At the GGA-PBE level, the (010) surface of MgZnO2 [Cm] (6.5 Å film) (remark: doubtful: it includes the strain energy of another functional's geometry) shows a surface energy per unit area of 1.24 J m-2.
According to r²SCAN+rVV10, the point defect Sb_Hf in Hf2Sn2S7Te [Cm] (1 in every 4 substituted) (remark: doubtful: it includes the strain energy of another functional's geometry) has a ΔE_sub of 4.37 eV.
According to r²SCAN, TiVGeSi3 [C222] has a ΔEf of -0.40 eV atom⁻¹.
According to GGA-PBEsol, the point defect Zn_Al in aluminium phosphide [I-4m2] ((001)-oriented, in-plane biaxial strain of -2%, 1 of 16 sites doped) has a lattice parameter a of 3.790 angstrom, a c-axis length of 5.590 angstrom, an average distance from the impurity site to the 4 nearest atoms of 2.337 angstrom and a ΔV_atom/V_atom of -0.080 %.
At the revPBE level, zinc zirconate [R3c] (remark: doubtful: it includes the strain energy of another functional's geometry) shows a ΔEf of -2.48 eV atom⁻¹.
At the PBE+D3(BJ) level, ordered TaBr2.5Cl1.5 [Cm] shows a lattice parameter a of 12.21 angstrom, a unit cell dimension b of 6.925 angstrom and a c-axis length of 8.613 angstrom.
At the r²SCAN level, a (1 1 0)-oriented surface of Ta2NbIr [Fm-3m] (4.5 Å thick film) shows a surface energy per unit area of 2.52 J m-2.
At the PET-MAD-S 1.6 (machine-learned potential) level, the neutral point defect V_Se in Mg2Zn2S3Se [P3m1] (32-atom cell, chemical potentials of the pure elements) shows a defect formation energy of 4.04 eV.
According to HSE06@PBE, a (10-10)-oriented surface of hexagonal cadmium(II) telluride (4.0 Å thick film) has a calculated direct band gap of 2.360 eV. In experiments on CdTe (P63mc), the band gap is 1.47 eV (film, UV-Vis absorption).
At the PBE0@PBE level, a (11-20)-oriented surface of MgPbSSe [R3m] (4.0 Å thick film) shows a conduction band minimum below the vacuum level of 2.28 eV.
At the GGA-PBE level, a (3 1 1)-oriented surface of delta′-LiAl3 (12.1 Å thick film) shows a mean distance to the closest neighbouring atom of 2.772 angstrom, a slab thickness between the outermost nuclei of 11.14 angstrom and a min. internuclear distance of 2.698 angstrom.
At the r²SCAN+rVV10 level, a (1 1 0)-oriented surface of CoNiSi2 [Pmm2] (8.6 Å thick film) (remark: doubtful) shows an E_vac − EF of 5.01 eV.
According to r²SCAN, MnFe2Pd3Ni6 [Pm] has an electronic density of states near the Fermi level (within about 0.4 eV) of 0.530 states/eV per atom, an electron spin polarization in an energy window around EF of -46.46 % and a maximum local spin moment of 3.786 μB.
At the WC level, a (11-20)-oriented surface of ordered GaAs0.8Sb0.2 [R3m] (4.1 Å thick film) shows an E_vac − E_VBM of 5.09 eV.
At the GGA-PBEsol level, the point defect Zr_Y in cubic Laves phase YIr2 (x_Zr = 12.5%) (remark: doubtful: the average over energy may be far from the value at the Fermi level itself, and can even change the other way) shows an electronic density of states near the Fermi level (within about 0.4 eV) of 0.735 states/eV per atom.
At the MACE-MPA-0 (machine-learned potential) level, bismuth oxyselenide [I4/mmm] shows an average volume per atom of 19.1 Å^3/atom. Experiment gives it a volume of 18.49 Å³/atom (diffraction).
At the revPBE level, a (1 0 0)-oriented surface of t-hafnium dioxide (5.4 Å thick film) shows an E_vac − E_VBM of 4.72 eV.
According to GGA-PBE, PtInGa [F-43m] has a lattice parameter a of 6.268 angstrom.
According to r²SCAN, Sc2Au2SnGe [P-4m2] has a lattice parameter a of 4.491 angstrom and a c-axis length of 6.357 angstrom.
According to r²SCAN, a (0 0 1)-oriented surface of Ru3Co [C2/m] (13.7 Å thick film) (remark: doubtful: it includes the strain energy of another functional's geometry) has a surface energy per unit area of 2.75 J m-2.
According to r²SCAN, Cs8N2BrCl [F-43m] has an average volume per atom of 66.8 Å^3/atom.
According to PBE0@PBE, a (1 1 0)-oriented surface of InAl2N3 [Cmc2_1] (14.7 Å thick film) has a calculated direct band gap of 3.575 eV.
At the GGA-PBEsol level, sodium iron arsenide [P4/nmm] shows a lattice parameter a of 3.871 angstrom and a c-axis length of 6.865 angstrom. When it is measured, a = 3.949, c = 7.04 Å (tetragonal, powder, diffraction).
At the GGA-PBEsol level, a (1 1 0)-oriented surface of HfNF [F-43m] (9.1 Å thick film) shows a mean distance to the closest neighbouring atom of 2.138 angstrom, a slab thickness between the outermost nuclei of 8.167 angstrom and a min. internuclear distance of 2.045 angstrom.